intermetallic Mg2LiPd3In2 [P-4m2] by DFT-PBE → cell volume per atom 17.2 Å3/atom
lanthanum yttrium aluminum oxide LaY5Al2O12 [Cm] by PET-MAD-S 1.6 (machine-learned potential) → cell volume per atom 13.5 Å3/atom
tantalum rhenium sulfide TaReS4 [P-6m2] by rev-vdW-DF2 → cell volume per atom 18.5 Å3/atom
TaGeSi [Fdd2], +0.5% uniaxial strain along [100] by DFT-PBEsol → cell volume per atom 15.2 Å3/atom
MgZnSeTe [Pmm2], +1% biaxial strain in the (001) plane by PET-OMat-S (machine-learned potential) → cell volume per atom 28.8 Å3/atom
lithium zinc fluoride LiZnF3 [Cmcm] by DFT-PBE → cell volume per atom 10.8 Å3/atom
indium yttrium aluminum nitride In2YAlN4 [I-42m] by PET-MAD-S 1.6 (machine-learned potential) → cell volume per atom 14.7 Å3/atom
3R-MoS2, -1% uniaxial strain along [0001] by PET-OMat-S+D3(BJ) (machine-learned potential) → cell volume per atom 17.3 Å3/atom; vs experimental value: unstrained MoS2 (R3m): volume = 17.68 Å³/atom (diffraction)